Formula & Space group & System & Theory & Remark & Volume [Å³/atom] & expt. \\
\hline
Sb2S2Se & R-3m & - & HSE06+D3 & - & 25.4 & - \\
trigonal Mg$_{2}$CdZn$_{3}$Se$_{6}$ & P3m1 & - & PBEsol & - & 19.6 & - \\
VRuAuZn & F-43m & - & HSEsol & - & 14.2 & - \\
trigonal ordered Zr$_{0.5}$Hf$_{0.5}$S$_{1.5}$Te$_{0.5}$ & P3m1 & +1% equibiaxial strain in (0001) & LDA & - & 23.4 & - \\
tetragonal Na$_{2}$SrSiO$_{4}$ & I$\bar{4}$2m & - & LDA & - & 12.5 & - \\
cubic MgHfIr$_{2}$ & Fm$\bar{3}$m & - & PBEsol & - & 15.8 & - \\
tilasite (CaMgAsO$_{4}$F) & - & pressurized to 4 GPa & HSE06 & - & 11.8 & CaMgAsO4F (C2/c) at ambient pressure: volume 12.11 Å³/atom (diffraction) \\
tetragonal YCuP$_{2}$ & I$\bar{4}$m2 & - & r2SCAN & - & 17.6 & YCuP2 (Cmme): volume 17.13 Å³/atom (diffraction) \\
tetragonal CoNiAg$_{4}$ & P4/mmm & - & HSE06 & doubtful & 16.1 & - \\
Ge3Si & R3m & - & GFN1-xTB (tight binding) & - & 23.7 & - \\
ZnHfN2 & R-3m & - & LDA & - & 13.3 & - \\
TiVW2 & Cmmm & - & r²SCAN+rVV10 & - & 15.1 & - \\